Computed values

compound & space group & system & measured & method & remark & ω_max(Γ) [1/cm] \\
\hline
ZrIrSb & F-43m, No. 216 & - & - & PET-OMAD-S (machine-learned potential) & without LO-TO splitting & 197 \\
CaZrRhAl & F-43m & - & - & PET-OMat-S (machine-learned potential) & without LO-TO splitting & 291 \\
galena (lead sulphide) & Fm-3m, No. 225 & +1.5% shear deformation between [110] and [001] & unstrained PbS (Fm-3m): highest zone-centre phonon 65 cm⁻¹ (at 300 K) & rVV10 & without LO-TO splitting & 67 \\
Fe₃PbGe₂ & P-6m2, No. 187 & - & - & MACE-MPA-0 (machine-learned potential) & without LO-TO splitting & 245 \\
SnTiGe₂Te₂ & P4mm, No. 99 & -1.2% uniaxial strain parallel to [001] & - & PBEsol & without LO-TO splitting & 221 \\
HfTiAuCu & P4mm, No. 99 & - & - & PBEsol & without LO-TO splitting & 257 \\
fluorite-type nickel disilicide & - & +2% (001) biaxial strain & - & MACE-MPA-0 (machine-learned potential) & without LO-TO splitting & 287 \\
Ir₂Cu₅ & C2/m, No. 12 & - & - & PBEsol & without LO-TO splitting & 245 \\
WIn₂AsO₈ & Cmmm, No. 65 & - & - & PBEsol & without LO-TO splitting & 816 \\
MgPd2In & Fm-3m & - & - & rVV10 & without LO-TO splitting & 230 \\
Ba2Au2SnSbGe4 & Amm2 & - & - & r2SCAN & without LO-TO splitting & 189 \\
Ga₂SbSe & P4/mmm, No. 123 & - & - & r2SCAN & without LO-TO splitting & 191 \\
BaMgSbF & P4/nmm & - & - & PBEsol & without LO-TO splitting & 287 \\
SrAg₂S₂ & I4₁/amd, No. 141 & - & - & PET-OMat-S (machine-learned potential) & without LO-TO splitting & 329 \\
SnSbAsO₆ & P312, No. 149 & - & - & MACE-MPA-0 (machine-learned potential) & without LO-TO splitting & 635 \\
Pt₅Pd & Cmmm, No. 65 & - & - & r2SCAN & without LO-TO splitting & 199 \\
CrCu₃As₂ & P-4m2, No. 115 & - & - & PBEsol & without LO-TO splitting & 280 \\
ordered Sn₀.₅Si₀.₅O₂ & Pnc2, No. 30 & - & - & HSE06 & without LO-TO splitting & 847 \\
HfGe3Zr4N2 & Fmmm & - & - & PBEsol & without LO-TO splitting & 613 \\
Hg2Zn3S2Te3 & Imm2 & +2% uniaxial strain along [100] & - & Stillinger-Weber (force field) & without LO-TO splitting & 408 \\
BeCu2PbTe4 & I-4 & - & - & PBEsol & without LO-TO splitting & 426 \\
YRu₂Cu₂C & P4/mmm, No. 123 & - & - & SevenNet-0 (machine-learned potential) & without LO-TO splitting & 308 \\
InN (indium(III) nitride) & F-43m, No. 216 & -0.8% (001) biaxial strain & InN (F-43m): highest zone-centre phonon 457 cm⁻¹ (film, Raman scattering) & AM05 & without LO-TO splitting & 446 \\
ordered Sn₀.₇₅Ge₀.₂₅O₂ & P-4m2, No. 115 & (110) biaxial strain, ε_∥ = +2%, ε_⊥ = 0 & - & PBEsol & without LO-TO splitting & 718 \\